Computed values

Heusler HfNi$_2$Ga | r2SCAN meta-GGA | volume 13.6 Å³/atom; vs measured: volume = 13.81 Å³/atom (diffraction)
Fe$_2$Co$_2$Al(0001) [#166], 4.1 Å slab | EAM (force field) | surface energy 2.16 J/m2
Re$_2$SSe$_3$ [#2] | PET-MAD-S 1.6+D3(BJ) (machine-learned potential) | energy of formation -0.55 eV/atom
Y$_2$NiZnO$_6$ [#148], Al substitutional on Zn (Al$_{\mathrm{Zn}}$), 1 out of 4 | PBEsol+SOC | net spin moment of the cell 1 μB | largest spin moment on one atom 0.243 μB | largest orbital moment on one atom, in size 0.018 μB